DFT results

Compound	Space group	System	measured	Theory	Cell volume per atom [Å³/atom]
trimagnesium diantimonide (Mg3Sb2)	P31m, no. 157	-	Mg3Sb2 (P-3m1): volume 26.18 Å³/atom (diffraction)	PBEsol	31.2
MgZn3O4	Pmn21	-	-	r²SCAN	11.8
LiGeNbO5	Pnma	-	volume 12.18 Å³/atom (diffraction)	r²SCAN	12.2
MgSnSe2	Pnma, no. 62	-	-	r2SCAN+rVV10	27.0
Mn4Co4Rh4SnSb3	Cmmm, no. 65	-	-	r²SCAN	14.6
L12 ytterbium trialuminide	-	-	-	PBEsol	18.2
Zn8TeSe4S3	P3m1	-	-	r²SCAN	22.2
Ti5TaAlSnO	Pmn21	-	-	r²SCAN	15.7
Cs16Ag7BiIn8Cl48	Fm-3m, no. 225	-	-	r²SCAN	29.7
Zn2NiAl2F14	P-3, no. 147	-	-	r2SCAN+rVV10	12.3
nickel dinitrate (Ni(NO3)2)	P-1, no. 2	-	Ni(NO3)2 (Pa-3): volume 10.85 Å³/atom (diffraction)	PBEsol	13.3
Cu2CdSnTe3S	Cm	-	-	r2SCAN+rVV10	27.3
MgGa2O4	P4122	-	-	HSE06	10.1
SrCa3LaYHf8Cu3Te6	I4/mmm, no. 139	-	-	r²SCAN	26.1
Li2Sn3O7	Pnma, no. 62	-	-	r2SCAN+rVV10	12.3
In24GeBi22Te	P-4m2, no. 115	-	-	r2SCAN+rVV10	37.3
Pb15TcO16	P4mm, no. 99	-	-	r2SCAN+rVV10	19.8
Lu11AgTa4O28	P1	no spin	-	r2SCANh	12.6
NiCo4Te10	C2/m, no. 12	-	-	r²SCAN	22.6
Cu3Ga	P63/mmc	-	-	r²SCAN	12.1
In4AlN5	I-4	-	-	r²SCAN	14.4
BiGaO4	P2/c, no. 13	-	-	r²SCAN	11.5
LiNd3CuHf(SO4)4(TeO3)4	P1, no. 1	-	-	HSE06	13.9
Sc5SiTe5	C2/m, no. 12	-	-	r2SCAN+rVV10	26.1